Simulation summary

Compound  Space group  Case  Method  Remark  Volume [Å³ per atom]  experiment
LuSi2NbO8  I-4m2  -  DFT-PBEsol  -  10.8  -
SrYAuS3  Cmcm  -  MACE-MPA-0 (machine-learned potential)  -  23.1  -
CaEr2S3  P-3m1  -  PET-OMat-S (machine-learned potential)  -  21.2  -
Y2BiSbSe6  Pm  -  DFT-PBEsol  -  25.8  -
BiSbSTe2  Cm  -2% strain applied along the [010] axis  r²SCAN+D3(BJ)  -  30.6  -
CaMn2Bi2 intermetallic  P21/m  -  DFT-r2SCAN  not the ground state; doubtful  26.1  -
ZrPt2O6  P-31m  -  BLYP  -  12.2  -
SrPd2SiP  I4mm  -  r²SCAN+SOC  -  18.0  -
ordered AuSeBr0.75Cl0.25  P1  -  HSE06+D3(BJ)  -  26.2  -
Co2C  Pnnm  -1.2% uniaxial strain along [100]  DFT-HSE06  -  8.6  unstrained Co2C (Pnnm): volume = 9.38 Å³/atom (diffraction)
rubidium iridium sulfide RbIrS2  R3m  -  DFT (LDA)  -  20.1  -
Mg2HgPb intermetallic  Fm-3m  -  DFT (LDA)  -  21.8  -
yttrium ruthenium silver carbide Y2RuAgC  P4/mmm  -  optB88-vdW  -  19.4  -
K2CdSnCl6  R-3  -  DFT-PBEsol  -  28.8  -
Cd4Zn2SeS3Te2  C2  -  DFT-HSE06  -  27.0  -
Ag5Pb  R32  -  SevenNet-0 (machine-learned potential)  -  19.8  -